With r2SCAN, we obtain for Mn5Co4B2 in I4_1/amd, #141 a shear modulus G of 132 GPa and a Young modulus of 324 GPa.

With r2SCAN+rVV10 with HSE06 band edges, we obtain for LiCl(100)/MgTi2O5(110) a VBO (film relative to the substrate) of -0.196 eV and a CBO (film relative to the substrate) of 3.25 eV.

Calculations on Mo2Ni3P in R-3m, #166 (partner: Zn(0001)) with r2SCAN+rVV10 yield a work of adhesion to Zn(0001) (r2SCAN+rVV10) of 3.37 J/m^2.

With r2SCAN+rVV10 with HSE06 band edges, we obtain for KH(100)/Ta3N5(001) a VBO (film relative to the substrate) of -1.22 eV and a CBO (film relative to the substrate) of 1.06 eV.

With r2SCAN+rVV10, we obtain for wurtzite BN an average volume per atom of 6 Å³ per atom. When BN (F-43m) is measured, the volume is 5.91 Å³/atom (diffraction).

With HSE06 + spin-orbit coupling, we obtain for InAs/In0.25Al0.75As0.625Sb0.375 on InP(001) a CBO (second layer relative to the first layer) of 1.14 eV, a VBO (first layer relative to the second layer) of 0.0328 eV, a computed band gap of the first layer of 0.319 eV and a computed band gap of the second layer of 1.50 eV.

Calculations on SrO(100)/Y2MoO6(100), coincidence cell 2 with r2SCAN+rVV10 with HSE06 band edges yield a VBO (film relative to the substrate) of 0.413 eV and a CBO (film relative to the substrate) of 1.86 eV.

With r2SCAN+rVV10 with HSE06 band edges, we obtain for NaCl(100)/Cu3TaSe4(110), coincidence cell 3 a VBO (film relative to the substrate) of -3.55 eV and a CBO (film relative to the substrate) of 0.741 eV.